DFT results

YIn2N3 (P-3m1) by PBE (remark: doubtful) -> static dielectric constant 44.9
Mg3Ag2Se4 (P-43m) by PBEsol (remark: doubtful) -> static dielectric constant 12.4
ferroelectric orthorhombic HfO2, uniaxially strained by -1% along [100] by PBEsol -> static dielectric constant 21.1 [observed: HfO2 (orthorhombic ferroelectric, Pca21): static permittivity 30 (approximate value, polycrystalline film)]
SrF2 (Pnma), +1.2% shear, axes [001] and [010] by PBE -> static dielectric constant 11.3 [observed: unstrained SrF2 (Fm-3m): static permittivity 6.6]
2H-SnS2, uniaxial strain ∥ [1-100]: -3.6%, transverse dimensions constant by PBE+D3(BJ) -> static dielectric constant 15.1 [observed: unstrained SnS2 (P-3m1): static permittivity 17.8 (in the basal plane)]
zinc-blende BP (F-43m) by LDA -> static dielectric constant 9.4 [observed: static permittivity 11]
ZrO2 (P4_2/nmc) by PBEsol -> static dielectric constant 50.0 [observed: static permittivity 26 (tetragonal, ceramic, 298 K, at 100 kHz)]
wurtzite GaN (P63mc), on the lattice of AlN by LDA -> static dielectric constant 8.9 [observed: unstrained GaN (hexagonal, P63mc): static permittivity 9 (298 K)]
GaAl4P5 (I-4m2), +1% biaxial strain in the (001) plane, other dimensions held by PBE -> static dielectric constant 11.1
gamma-CuI (F-43m) by PBE (remark: doubtful) -> static dielectric constant 8.0 [observed: static permittivity 6.5]
cubic RbCdF3 (Pm-3m), +1.5% shear, axes [001] and [110] by PBEsol -> static dielectric constant 17.7
ScGaN2 (R-3m) by PBEsol -> static dielectric constant 46.1
SiGe2N4 (I-42d), biaxially strained by -1% in the (001) plane by PBEsol -> static dielectric constant 11.1
B4 MgO, biaxially strained by -1% in the (10-10) plane by PBE -> static dielectric constant 6.0 [observed: unstrained MgO (NaCl type, Fm-3m): static permittivity 10 (at 1 MHz)]
HfSn3O8 (Cmmm), -1.5% biaxial strain in (001), no Poisson relaxation by PBE -> static dielectric constant 14.6
8H-SiC (P63mc), +2% biaxial strain in the (0001) plane by PBEsol -> static dielectric constant 10.8 [observed: unstrained SiC (phase not stated): static permittivity 10.2 (at low temperatures)]
α-GaF3 by PBE -> static dielectric constant 6.8
macedonite (PbTiO3), biaxially strained by -1% in the (001) plane by PBEsol (remark: doubtful) -> static dielectric constant 50.7 [observed: unstrained PbTiO3 (perovskite, P4mm): static permittivity 200 (approximate value)]
HfZrO4 (Pmmn), -1% biaxial strain in the (001) plane by PBEsol -> static dielectric constant 44.0 [observed: Hf0.5Zr0.5O2 (alloy): static permittivity 61 (10 nm film, 1 kHz, zero bias, oxygen-deficient (0.1 s ozone dose), mixed orthorhombic/tetragonal, small-signal capacitance)]
SnSi4C5 (Imm2), -0.5% biaxial strain in the (001) plane by PBEsol (remark: doubtful) -> static dielectric constant 11.2
ZrSiC2 (P6_3mc), uniaxially strained by -2.25% along [0001] by r2SCAN+D3(BJ) (remark: doubtful) -> static dielectric constant 17.3
PbGeSi4N8 (Pm) by PBE -> static dielectric constant 11.9
YGaN2 (R-3m) by PBE -> static dielectric constant 62.6
MgZnSSe (Pmm2), uniaxially strained by +2% along [001] by PBE -> static dielectric constant 8.6
LiOH (R3m), -1.5% uniaxial strain along [0001] by PBEsol -> static dielectric constant 7.8
LaCuOSe (P4/nmm), -1.5% biaxial strain in (110), no Poisson relaxation by PBEsol -> static dielectric constant 18.9
Hf3ZrO8 (P-42m), -1% biaxial strain in the (001) plane by PBEsol -> static dielectric constant 45.2
Al2O3 (R3m), uniaxially strained by +0.8% along [0001] by PBE -> static dielectric constant 15.1 [observed: unstrained Al2O3 (alumina): static permittivity 9.5]
LaLuO3 (P3m1) by PBE -> static dielectric constant 23.6 [observed: LaLuO3 (perovskite, Pnma): static permittivity 22 (single crystal)]
alpha-quartz SiO2, uniaxial strain ∥ [0001]: -3.6%, transverse dimensions constant by PBE -> static dielectric constant 4.6 [observed: unstrained SiO2 (quartz, P3121): static permittivity 4.68 (single crystal)]
YLuAl2O6 (P-3m1) by PBE -> static dielectric constant 15.8
WS2 (P6_3/mmc), biaxially strained by +3.6% in the (0001) plane by PBE+D3(BJ) -> static dielectric constant 12.2